DFT results

gahnite (zinc aluminate), uniaxial strain ∥ [110]: -2.25% by TPSSh -> calculated direct band gap 5.175 eV
Mg$_2$BeHgS$_4$ in #160 by r2SCAN0 -> calculated direct band gap 3.072 eV
distrontium germanide in #225, uniaxial strain ∥ [111]: -1.5% by HSE06 -> calculated direct band gap 0.732 eV
BaSrAg$_2$P$_2$ in #164, (0001) plane strained biaxially by -3.6% by M05-2X -> calculated direct band gap 2.738 eV
Au$_2$ZnSiS$_4$ in #31, (001) plane strained biaxially by -2.4% by HSE06 (remark: doubtful: two programs disagree under PBEsol) -> calculated direct band gap 2.514 eV
MoO3-II in P21/m, +1.5% biaxial strain in the (001) plane by HISS -> calculated direct band gap 5.096 eV [measured: MoO3 (orthorhombic alpha-MoO3, Pnma): smallest direct gap = 3.2 eV (nanostructure, diffuse reflectance spectroscopy)]
HfZrO4 in P-4m2 by HSE06 -> calculated direct band gap 6.057 eV
CsAuZrF$_6$ in #5 by SCAN0 -> calculated direct band gap 4.551 eV
beryllium dihydride in #122, -3.6% strain along the [100] axis, no transverse cell relaxation by GW (G₀W₀@HSE06) -> calculated direct band gap 8.940 eV
TlAgS in #187 by r2SCAN (remark: doubtful: the gap is so narrow that the bands may be crossed or inverted) -> calculated direct band gap 0.381 eV
La3CuSnSe7 in P6_3, #173, -1.5% strain applied along the [11-20] axis by RS-DDH -> calculated direct band gap 2.162 eV
tetradymite (Bi$_2$Te$_2$S) in #166, uniaxial strain ∥ [11-20]: -2% by TM -> calculated direct band gap 0.496 eV [measured: unstrained Bi2Te2S (R-3m): band gap = 0.22 eV (polycrystal, from the Seebeck coefficient against temperature)]
Li2HgSnSeTe3 in Cm, +2.4% uniaxial strain along [010], other dimensions held by PBEsol -> calculated direct band gap 0.338 eV
Zn$_3$STe$_2$ in #36 by vdW-DF-C09 -> calculated direct band gap 1.528 eV
aluminium monotelluride in #160 by HSE06+D3(BJ) -> calculated direct band gap 2.429 eV
tetragonal SrHfO3 in I4/mcm by HISS -> calculated direct band gap 6.618 eV [measured: SrHfO3 (Pnma): band gap = 6.1 eV (film, spectroscopic ellipsometry)]
In$_5$NP$_3$As in #44 by HSE06 -> calculated direct band gap 0.519 eV, hole conductivity effective mass (directional harmonic mean) 0.121 m0
magnesium silicon arsenide in #33 by DD-r2SCANH -> calculated direct band gap 2.562 eV [measured: MgSiAs2 (I-42d): optical gap = 1.83 eV (at an unstated temperature)]
ZrZnCoAl in #216 by HSE06 -> calculated direct band gap 1.181 eV, hole conductivity effective mass (directional harmonic mean) 0.774 m0, Hill-averaged shear modulus G$_H$ 53.56 GPa, E$_{VRH}$ 143.5 GPa, c$_{11}$ 189.3 GPa, c$_{12}$ 128.6 GPa
cesium bisulfide in #87 by LDA -> calculated direct band gap 3.165 eV
CdWN$_2$ in #194, same cell size and shape as ZnWN$_2$ by LDA -> calculated direct band gap 1.418 eV
titanium(IV) oxide in #14, same cell size and shape as HfO$_2$ by PBE0 (remark: doubtful: a control may not isolate what it is meant to, or may not be quite as described) -> calculated direct band gap 4.993 eV [measured: unstrained TiO2 (anatase, I41/amd): smallest direct gap = 3.5 eV]
MgCd$_5$Te$_6$ in #156 by DD-r2SCANH -> calculated direct band gap 2.116 eV
antiperovskite Li$_3$TeH by LDA -> calculated direct band gap 3.645 eV
Mg$_3$ZnSeTe$_3$ in #8 by HSEsol -> calculated direct band gap 2.435 eV
BaB2GeO6 in R-3, -0.75% uniaxial strain along [0001] by HSE06 -> calculated direct band gap 6.312 eV
In2AlGaSe6 in P1, at 4 GPa by LDA -> calculated direct band gap 0.925 eV
C$_4$O$_6$ in #14 by rVV10 -> calculated direct band gap 3.322 eV
strontium thioaluminate in #97 by PBEsol+SOC -> calculated direct band gap 3.795 eV
In$_3$AlP$_2$Sb$_2$ in #25, same cell size and shape as In$_3$AlAs$_2$Sb$_2$ by r2SCAN+SOC (remark: doubtful: the gap is so narrow that the bands may be crossed or inverted) -> calculated direct band gap 0.143 eV
Rb$_2$PdF$_2$I$_2$ in #25 by DD-RSH-CAM -> calculated direct band gap 3.623 eV
LaPtSb in #216 by LDA -> calculated direct band gap 0.310 eV